Computed values

| Compound | Symmetry | System | Theory | Remark | Result | observed |
|---|---|---|---|---|---|---|
| Ru2YSi2 | I4/mmm, #139 | (100) surface plane, t_film = 6.2 Å | PBEsol | doubtful: the average over energy may be far from the value at the Fermi level itself, and can even change the other way | electronic DOS in a window of about ±0.2 eV centered on the Fermi energy 0.678 states/eV per atom | - |
| Zr2TiGeO8 | Pmmm | F substituting for O (next to 2 Ge and 1 Zr), 1 in 24 | LDA | doubtful | net magnetic moment of the simulation cell (spin only) 0.000 μB; largest on-site spin moment 0.000 μB | - |
| magnesium aluminum oxide spinel | - | - | MACE-MPA-0+D3(BJ) (machine-learned potential) | - | mean atomic volume 9.5 Å^3/atom | volume = 9.87 Å³/atom (diffraction) |
| magnesium metasilicate perovskite | - | - | PET-OMat-S (machine-learned potential) | - | mean atomic volume 8.4 Å^3/atom | volume = 8.14 Å³/atom (298 K, diffraction) |
| PtNa2H4 | I4/mmm, #139 | - | PBE | - | ΔEf -0.37 eV atom⁻¹ | - |
| MoSeTe | Cm | sheet, 1 layer | rev-vdW-DF2 | - | ΔEf -0.34 eV atom⁻¹ | - |
| TaCsTe3 | P6_3/mmc, #194 | (10-10) surface plane, t_film = 6.9 Å | PBEsol | - | work function Φ 3.79 eV | - |
| beta-indium(II) selenide | - | 2D form, 1-layer-thick film | rVV10 | - | EA 4.77 eV | InSe (layered, R3m): electron affinity = 4.45 eV (few layers) |
| MoTi3Si4 | Pm, #6 | Sn atom occupying a Si lattice site (Sn_Si) (site 4 of 4), 25% Sn doping | LDA | - | electronic DOS in a window of about ±0.4 eV centered on the Fermi energy 0.647 states/eV per atom | - |
| ScCuAsCl | R3m, #160 | 2D form, 2-layer stack | PBE+D3(BJ) | - | avg. NN distance rNN 2.464 angstrom; vertical distance between the top and bottom atoms 10.99 angstrom; mean interlayer spacing ⟨d⟩ 7.019 angstrom | - |
| W2MoSi6 | C2/m | (100) surface, 11.7 Å film | RPBE | - | electronic DOS in a window of about ±0.2 eV centered on the Fermi energy 0.429 states/eV per atom | - |
| tantalum(V) oxide (Ta2O5) | Cmmm, #65 | (010) surface plane, t_film = 19.5 Å | vdW-DF-cx | - | EA 4.62 eV | Ta2O5 (phase not stated): electron affinity = 3.3 eV |
| NiCoSi4 | R-3m, #166 | neutral Si-on-Co antisite (Si_Co), supercell size: 24 atoms, reference: pure elements | r2SCAN | - | formation energy 3.91 eV | - |
| PtRb3O2 | P4_2/mnm, #136 | - | SevenNet-0+D3(BJ) (machine-learned potential) | - | wavenumber of the lowest-lying optical phonon at the Brillouin zone centre (negative if imaginary) -59.31 cm-1 | - |
| alpha-germanium monoselenide | Pnma, #62 | 2D form, 3-layer stack | PBE | - | ionisation energy 4.48 eV | GeSe (orthorhombic layered, Pnma): ionisation energy = 5.48 eV (XPS) |
| ordered In0.5Ga0.5S | R3m, #160 | 2D form, 4-layer stack | r²SCAN+D3(BJ) | - | computed min. direct gap 1.065 eV | - |